Computed values

MgY2SiO6 [I4/m, tetragonal]
functional: MACE-MPA-0 (machine-learned potential)
remark: without LO-TO splitting
highest optical phonon frequency at Γ: 756 cm^-1

TaAu [P4/nmm, tetragonal], +2.4% uniaxial strain along [100]
functional: GGA-PBEsol
remark: without LO-TO splitting
highest optical phonon frequency at Γ: 182 cm^-1

KLiZnSe2 [I-4m2, tetragonal]
functional: GGA-PBEsol
remark: without LO-TO splitting
highest optical phonon frequency at Γ: 383 cm^-1

2H-WSe2, +2.4% shear strain between [11-20] and [1-100]
functional: r²SCAN+D3(BJ)
remark: without LO-TO splitting
highest optical phonon frequency at Γ: 311 cm^-1
expt.: unstrained WSe2 (P63/mmc): highest zone-centre phonon = 310 cm⁻¹ (resonant Raman scattering)

Na2CO3 [P63/mcm]
functional: GGA-PBEsol
remark: without LO-TO splitting
highest optical phonon frequency at Γ: 1408 cm^-1
expt.: Na2CO3 (C2/m): highest zone-centre phonon = 1425 cm⁻¹ (film, 80 K, infrared absorption)

NaBrF2 [P63/mmc, hexagonal], -0.5% uniaxial strain along [0001]
functional: r²SCAN
remark: without LO-TO splitting
highest optical phonon frequency at Γ: 521 cm^-1

Ga2Si2S3O3 [P1, triclinic]
functional: r²SCAN
remark: without LO-TO splitting
highest optical phonon frequency at Γ: 964 cm^-1

In4AlN5 [I-4m2, tetragonal]
functional: r²SCAN
remark: without LO-TO splitting
highest optical phonon frequency at Γ: 661 cm^-1